r²SCAN+rVV10 predicts that Cl3I3Lu2 in R32, No. 155 has a volume per atom of 45 Å³/atom.
r²SCAN+rVV10 gives cesium cadmium arsenide (CsCdAs) in P-6m2, No. 187 a volume per atom of 34 Å³/atom.
r²SCAN+U predicts that FeOF in C2 has a volume per atom of 12 Å³/atom.
r2SCAN predicts that yttrium niobium carbide (YNbC2) in Pnma, No. 62 (no spin) has a volume per atom of 14 Å³/atom.
r²SCAN+rVV10 gives AsKNiO4 in R-3, No. 148 a volume per atom of 14 Å³/atom.
r²SCAN+D4 predicts that F2H2NP in P21/m, No. 11 has a volume per atom of 12 Å³/atom. Measurements on F2H2NP (P21/c) find a volume of 12.36 Å³/atom (diffraction).
r2SCAN predicts that copper manganese tin telluride (Cu2MnSnTe4) in I-42m, No. 121 has a volume per atom of 29 Å³/atom.
r2SCAN gives barium magnesium manganese nitride (BaMgMnN2) in P4/nmm, No. 129 a volume per atom of 15 Å³/atom.
r²SCAN+U predicts that rubidium lithium cerium fluoride (Rb2LiCeF6) in Fm-3m, No. 225 has a volume per atom of 17 Å³/atom.
PBE predicts that cesium chloride (Cs3Cl4) in I4/mmm, No. 139 has a volume per atom of 50 Å³/atom.
r2SCAN gives intermetallic Ta3VMo2Os2 in R3m, No. 160 a volume per atom of 16 Å³/atom.
r2SCAN gives osmium beryllium boride (Os2BeB2) in Immm, No. 71 a volume per atom of 9 Å³/atom.
PBE0 predicts that lithium carbonate (Li2CO3) in Cmc21, No. 36 has a volume per atom of 10 Å³/atom. Measurements on Li2CO3 (C2/c) find a volume of 9.74 Å³/atom (diffraction).
r²SCAN+U gives cesium cobalt iron oxide (Cs2CoFeO6) in P21/m, No. 11 a volume per atom of 19 Å³/atom.
r²SCAN+rVV10 gives mercury platinum iodide (HgPt2I6) in Pc, No. 7 a volume per atom of 36 Å³/atom.
PBE predicts that platinum iridium fluoride (PtIrF8) in C2, No. 5 has a volume per atom of 14 Å³/atom.
r2SCAN predicts that LaNO2V in P212121, No. 19 has a volume per atom of 12 Å³/atom.
r²SCAN+rVV10 predicts that potassium tetrafluorochlorate (KClF4) in I4/mcm, No. 140 has a volume per atom of 16 Å³/atom.
r2SCAN predicts that lutetium lead carbide (Lu2PbC) in P63/mmc, No. 194 has a volume per atom of 21 Å³/atom.
PBE gives cesium barium indium selenide (CsBaInSe3) in Cmcm, No. 63 a volume per atom of 41 Å³/atom.
r²SCAN+rVV10 gives bismuth scandium uranium telluride (Bi2ScU3Te3) in P63/mcm, No. 193 a volume per atom of 28 Å³/atom.
HSEsol gives cesium thallium cadmium bromide (CsTlCd2Br6) in Fm-3m, No. 225 a volume per atom of 32 Å³/atom.
r2SCAN predicts that Li4TiO4 in P-421c has a volume per atom of 9 Å³/atom.
r2SCAN predicts that cesium mercury fluoride (CsHg2F6) in P4/mmm, No. 123 has a volume per atom of 19 Å³/atom.